Simulation summary

Within GGA-PBEsol, Ta2HfC3 in P-3m1, No. 164 is found to have a near-Fermi-level density of states (DOS, window half-width ≈ 0.2 eV) of 0.268 states/eV per atom.
Within GGA-PBE, a (100)-oriented Ga3N2As surface in I-4m2, No. 119 (7.0 Å film) is found to have a specific surface energy of 0.68 J m⁻².
An ultrathin sheet of ordered InSe0.5S0.5 in P63mc, No. 186 (2 layers) was studied in LDA (remark: doubtful), where its VBM depth below vacuum equals 5.80 eV.
Within GGA-PBE, the (001) surface of RhNi2Al3 in C2/m (12.4 Å film) (remark: doubtful: it includes the strain energy of another functional's geometry) is found to have a specific surface energy of 1.48 J m⁻².
InBPAs in P3m1 was studied in PET-MAD-S 1.6 (machine-learned potential) (remark: without LO-TO splitting), where its maximum zone-center phonon frequency (no LO-TO splitting) equals 688 1/cm.
Within BLYP+D3, an ultrathin sheet of SnSSe in P3m1, No. 156 (3 layers) is found to have a computed minimum direct band gap of 0.940 eV.
Within LDA, a (11-20)-oriented Ga2NP surface in P3m1, No. 156 (3.6 Å film) is found to have a conduction band minimum below the vacuum level of 3.37 eV.
Within PET-OMat-S (machine-learned potential), C54 TiSi2 in Fddd, No. 70 is found to have a V/N of 14.1 Å³ per atom. As measured, it has a volume of 14.14 Å³/atom (diffraction).
a (100)-oriented γ-TaNO surface (18.6 Å film) was studied in GGA-PBEsol, where its conduction band minimum below the vacuum level equals 4.71 eV.
Within PBE+D4, a (110)-oriented chalcopyrite InCuS2 surface in I-42d, No. 122 (3.9 Å film) is found to have a conduction band minimum below the vacuum level of 4.00 eV. Experimentally, InCuS2 (chalcopyrite, I-42d) has an electron affinity of 4.04 eV.
ordered AlP0.25As0.25Sb0.5 in Pm, No. 6 was studied in PBE+D3, where its V/N equals 25.6 Å³ per atom.
a (110)-oriented ordered Sc0.5In0.5N surface in P4/mmm, No. 123 (4.5 Å film) was studied in GGA-PBEsol, where its VBM depth below vacuum equals 3.87 eV.
Within GGA-PBEsol, ordered Hf0.5Zr0.5B2 in Immm, No. 71 is found to have a near-Fermi-level density of states (DOS, window half-width ≈ 0.4 eV) of 0.095 states/eV per atom.
Within MACE-MPA-0 (machine-learned potential), Co2VTiSi2 in P21/m, No. 11 is found to have a modulus of rigidity (Hill average) of 89.29 GPa and a modulus of elasticity (Hill average) of 231.6 GPa.
A sheet of SnPb3O4 in I4mm (2 layers) was studied in LDA (remark: doubtful), where its conduction band minimum below the vacuum level equals 3.48 eV.
An ultrathin sheet of ordered SnS1.5Se0.5 in C2/m, No. 12 (1 layer) was studied in PET-OMAD-S+D3(BJ) (machine-learned potential), where its formation enthalpy equals -0.41 eV atom⁻¹.
Within GGA-PBEsol, Ni5Pt in C2/m, No. 12 is found to have a minimum distance between any two atoms of 2.413 Å.
A neutral O-site vacancy (site 3 of 6) in Ti2MnCdO6 in Pc, No. 7 (40-atom cell) was studied in GGA-PBEsol (remark: not the ground state), where its total spin magnetic moment of the cell equals 20 μB and its maximum spin magnetic moment on a single atom equals 3.928 μB.
Within r²SCAN+D3(BJ), an ultrathin sheet of ordered SnSe1.25S0.75 in Cm, No. 8 (1 layer) is found to have a hole effective mass (harmonic mean over directions) of 0.426 m₀.
Within SevenNet-l3i5 (machine-learned potential), the (100) surface of InBi in P4/nmm (7.4 Å film) is found to have a specific surface energy of 0.34 J m⁻².
Within PBE+D4, a sheet of Bi3Se4 in R-3m (2 layers) is found to have an electron work function of 4.75 eV.
A Li substitutional on Ag in Cu2AgCo in Pmm2, No. 25 (25% Li) was studied in GGA-PBEsol, where its lattice parameter a equals 2.495 Å, its cell length b equals 4.225 Å, its lattice constant c equals 4.637 Å, its avg. dopant–NN distance (12 neighbors) equals 2.571 Å and its volumetric strain based on volume per atom equals -2.872 %.
ordered Ta0.5Nb0.5P in Cm, No. 8 was studied in LDA, where its formation enthalpy equals -1.08 eV atom⁻¹.
Within GGA-PBE, a (10-10)-oriented 1T-NiTe2 surface (16.6 Å film) is found to have an electron work function of 4.72 eV. As measured, NiTe2 (P-3m1) has a work function of 4.5 eV (single crystal, (0001) face, 300 K, low-energy cutoff in two-photon photoemission).
The (11-20) surface of NiSi2 in P-3m1 (7.1 Å film) was studied in GGA-PBEsol, where its avg. NN distance r_NN equals 2.270 Å, its film thickness measured between the outermost atomic centers equals 5.477 Å and its minimum distance between any two atoms equals 2.200 Å.
An I substitutional on Te (6-fold site) in InSbSeTe2 in R3m, No. 160 (1 in 14) was studied in PET-OMat-S+D3(BJ) (machine-learned potential), where its substitutional energy equals -0.62 eV.
A neutral Cu antisite on the Al site in CuAl2 in P-3m1, No. 164 (27-atom cell) was studied in LAK, where its near-Fermi-level density of states (DOS, window half-width ≈ 0.4 eV) equals 0.263 states/eV per atom.
A neutral Ta-site vacancy (12-fold site) in Ta3B2 in P4/mbm, No. 127 (30-atom cell) was studied in GGA-PBE, where its near-Fermi-level density of states (DOS, window half-width ≈ 0.4 eV) equals 0.343 states/eV per atom.
Within r²SCAN, the (10-10) surface of Cd6S3TeSe2 in P31m (19.5 Å film) (remark: doubtful: it includes the strain energy of another functional's geometry) is found to have a specific surface energy of 0.32 J m⁻².
Within GGA-PBE, Al5CuMoW in P4/mmm, No. 123 is found to have a near-Fermi-level density of states (DOS, window half-width ≈ 0.4 eV) of 0.177 states/eV per atom.
ordered Mg0.25Zn0.5Cd0.25O in Pm, No. 6 was studied in SevenNet-l3i5+D3(BJ) (machine-learned potential), where its modulus of rigidity (Hill average) equals 31.85 GPa, its modulus of elasticity (Hill average) equals 87.84 GPa, its highest zone-center phonon frequency of the computed cell equals 554.0 1/cm, its enthalpy of mixing ΔH_mix from the Pm end members MgZn3O4 and MgCd3O4 equals 18.17 meV/atom, its ν (Hill average) equals 0.379 and its polycrystalline longitudinal sound velocity equals 5.585 km s⁻¹.
Within MACE-MPA-0 (machine-learned potential), InScLa2O6 in P21/c, No. 14 is found to have a V/N of 14.0 Å³ per atom.